According to PBE, SnTi₂Pb₃O₉ in Pm (uniaxially strained by -1.6% along [010]) has a lattice constant a of 6.299 Å, a lattice constant b of 3.801 Å, a lattice constant c of 9.206 Å, a density of 7.422 g/cm³, a mean distance to the nearest neighbour of 2.025 Å and a shortest distance from Pb to its first shell of neighbours of 2.459 Å.
At the PBEsol level, WCrN₂ in Pmm2 (uniaxially strained by -1% along [010]) shows a lattice constant a of 2.745 Å, a lattice constant b of 2.746 Å, a lattice constant c of 4.777 Å, a density of 12.17 g/cm³, a mean distance to the nearest neighbour of 2.088 Å and a shortest distance from N to its first shell of neighbours of 2.068 Å.
According to r²SCAN, Co₃Ru₃TiTa in P4mm has a lattice constant a of 3.724 Å, a lattice constant c of 7.451 Å, a density of 11.39 g/cm³ and a mean distance to the nearest neighbour of 2.574 Å.
At the PBEsol level, ordered In₁.₅Ga₀.₅O₃ in R32 ((101̄0) in-plane biaxial strain of +0.75%) shows a lattice constant a of 5.375 Å, a lattice constant c of 28.75 Å, a density of 7.016 g/cm³, a mean distance to the nearest neighbour of 2.056 Å, a shortest distance from In to its first shell of neighbours of 2.104 Å and a longest distance from In to its first shell of neighbours of 2.311 Å.
According to PBEsol, Zn₄Hg₃MgS₈ in Pm (uniaxially strained by +0.75% along [100]) has a lattice constant a of 6.891 Å, a lattice constant b of 3.920 Å, a lattice constant c of 12.97 Å, a density of 5.421 g/cm³, a mean distance to the nearest neighbour of 2.379 Å and a shortest distance from Zn to its first shell of neighbours of 2.308 Å.
According to PBEsol, Ni₂Hf₃Si₃ in Cmcm ((001) in-plane biaxial strain of -3%) has a lattice constant a of 3.697 Å, a lattice constant b of 9.444 Å, a lattice constant c of 13.11 Å, a density of 10.70 g/cm³, a mean distance to the nearest neighbour of 2.403 Å and a shortest distance from Ni to its first shell of neighbours of 2.214 Å. Measurements on Ni2Hf3Si3 (Cmcm) find a = 3.831, b = 9.862, c = 13.003 Å (diffraction, on the paper's own axes). Measurements on unstrained Ni2Hf3Si3 (orthorhombic, Cmcm) find a density of 9.97 g/cm³ (X-ray density, X-ray diffraction).
According to PBEsol, NiPt₂ZrSi₄ in Pm (uniaxially strained by -2.4% along [001]) has a lattice constant a of 5.675 Å, a lattice constant b of 3.626 Å, a lattice constant c of 5.896 Å, a density of 8.929 g/cm³, a mean distance to the nearest neighbour of 2.416 Å and a shortest distance from Zr to its first shell of neighbours of 2.582 Å.
At the PBE level, Sc3Ni5B2 in P4/mbm shows a lattice constant a of 8.838 Å and a lattice constant c of 3.188 Å.